Calculated properties

| crystal | space group | system | theory | remark | result | lab value |
|---|---|---|---|---|---|---|
| B2 ScPt | Pm-3m | - | r²SCAN0 | - | unit-cell parameter a 3.277 Å | a = 3.27 Å (diffraction) |
| Y3Fe5O12 | Ia-3d | on the r2SCAN+U structure | r²SCAN+U with independent particles and HSE06's gap, at long wavelengths | - | optical refractive index 2.09; double refraction 0.000 | refractive index 2.22 (single crystal, at 1153 nm) |
| orthorhombic BH4Li | - | - | PBEsol | - | formation energy -0.34 eV/atom | formation enthalpy -191 kJ/mol (orthorhombic) |
| Cr2O3 | R-3c, No. 167 | - | PBE+D3 | - | single-crystal elastic constant C33 333 GPa; single-crystal elastic constant C44 146 GPa; single-crystal elastic constant C66 88.6 GPa | C33 362 GPa (single crystal), C44 159 GPa (eskolaite, 298 K) |
| α-BeH2 | - | - | HSE06+D3 | - | B_0 30 GPa | - |
| Cl4CuRb2 | Cmce, No. 64 | - | MS2 | - | calculated lowest direct bandgap 1.63 eV | - |
| Sr(OH)2 | Pnma | - | LAK | - | unit-cell parameter a 9.893 Å; unit cell dimension b 3.946 Å; cell length c 6.098 Å | - |
| beta-F2Pb | - | - | revPBE+D3 | - | B_0 64 GPa | bulk modulus 60.7 GPa (β) |
| O21Se6Sr4V2 | Fdd2, No. 43 | - | optB86b-vdW | - | formation energy -1.91 eV/atom | - |
| C15 HfCo2 | Fd-3m | - | r²SCAN+D4 | - | Hf spin moment 0.27 μ_B; Co spin moment 1.33 μ_B | - |
| B4CaO7 | P21/c, No. 14 | - | optB86b-vdW | - | unit-cell parameter a 7.788 Å; unit cell dimension b 9.898 Å; cell length c 14.425 Å; beta 121.68 ° | - |
| calcite-type CNiO3 | - | - | r2SCAN | in its own antiferromagnetic order | net magnetization 0.00 μ_B/atom | - |
| olivine-type Al2BeO4 | - | - | BEEF-vdW, with its ensemble's spread | - | formation energy -2.96 eV/atom | formation enthalpy -2300.8 kJ/mol (chrysoberyl, 298 K) |
| Cu2O(SO4) | C2/m | - | r2SCAN | - | cell volume per atom 11.9 Å^3/atom | volume 11.94 Å³/atom (diffraction) |
| O2U | Fm-3m, No. 225 | - | BLYP | - | isotropic shear modulus 80.3 GPa; orientation-averaged Young's modulus 211 GPa; isotropic Poisson ratio ν 0.313; single-crystal elastic constant C11 356 GPa; single-crystal elastic constant C12 103 GPa; single-crystal elastic constant C13 103 GPa | shear modulus 83.1 GPa, Young's modulus 230 GPa (ceramic), Poisson's ratio 0.319 (cubic, polycrystal, 293 K, isotropic average from single-crystal data), C11 396 GPa (cubic, single crystal, 298 K), C12 116 GPa (fluorite, single crystal, 298 K) |
| tetragonal BiOCl | P4/nmm | - | vdW-DF3-opt2 | - | calculated lowest direct bandgap 2.91 eV | smallest direct gap 3.5 eV (298 K, optical absorption) |
| delta-MoN | P63mc, No. 186 | - | optB88-vdW | - | cell volume per atom 10.2 Å^3/atom | volume 10.01 Å³/atom (diffraction) |
| SrMn2As2 | P-3m1 | - | rev-vdW-DF2 | - | cell volume per atom 21.9 Å^3/atom | - |
| Sr2Co2O5 | Ima2 | - | r²SCAN0 | - | calculated lowest direct bandgap 3.98 eV | - |
| beta-O2Pb | P42/mnm, No. 136 | - | PET-MAD (a learned potential that was trained on r²SCAN), at its own relaxed structure and not DFT's | - | formation energy -0.97 eV/atom | formation enthalpy -277.4 kJ/mol, or -0.9584 eV/atom (plattnerite, 298.15 K) |
| L12 Pt3Y | - | - | HSEsol | - | cell volume per atom 16.6 Å^3/atom | volume 16.84 Å³/atom (diffraction) |
| antifluorite Mg2Ge | Fm-3m | - | optB86b-vdW | - | isotropic shear modulus 44.5 GPa; orientation-averaged Young's modulus 104 GPa; isotropic Poisson ratio ν 0.168; single-crystal elastic constant C11 113 GPa; single-crystal elastic constant C12 22.1 GPa; single-crystal elastic constant C13 22.1 GPa | shear modulus 46.9 GPa (single crystal, isotropic average of measured single-crystal elastic constants), C11 117.9 GPa, C12 23 GPa (single crystal, 298 K, adiabatic) |
| Ba2ClCsS4Sn | P21/c, No. 14 | geometry optimized at the r²SCAN+rVV10 level | HISS | - | calculated lowest direct bandgap 4.28 eV | - |
| B20 CoSi | - | - | HSE06 | - | formation energy -0.35 eV/atom | formation enthalpy -0.5203 eV/atom (298 K) |
| Cs5P5Se12 | P-4 | - | PBEsol | - | unit-cell parameter a 13.875 Å; cell length c 7.472 Å | a = 13.968, c = 7.546 Å (292 K, diffraction) |
| rock-salt RbF | Fm-3m | - | B3LYP | - | B_0 26 GPa | bulk modulus 27.33 GPa (rock salt, single crystal, from stiffness constants) |
| Ni2Si | Pnma | - | r²SCAN0, Reuss's bound, as under hydrostatic pressure | - | B_0 207 GPa | bulk modulus 147 GPa (orthorhombic Pbnm, x-ray diffraction) |
| AlB2-type B2Y | P6/mmm, No. 191 | - | BEEF-vdW | - | cell volume per atom 12.1 Å^3/atom | volume 12.12 Å³/atom (diffraction) |
| hexagonal CdSe | - | - | RPBE | of the electrons alone, at long wavelengths | optical refractive index 2.73; double refraction 0.0135 | refractive index 2.5 (single crystal, at 10000 nm), size of the birefringence 0.019 (single crystal, positive (ne > no)) |
| N8Si5Sr2 | Pmn21, No. 31 | - | r²SCAN+D4 | - | unit-cell parameter a 5.694 Å; unit cell dimension b 6.814 Å; cell length c 9.312 Å | - |
| NaB15 | Imma | - | RPBE | - | cell volume per atom 8.1 Å^3/atom | volume 7.92 Å³/atom (diffraction) |
| K2Se6Sn2Zn | P4/ncc, No. 130 | - | HSE06, corrected for spin-orbit coupling | - | formation energy -0.83 eV/atom | - |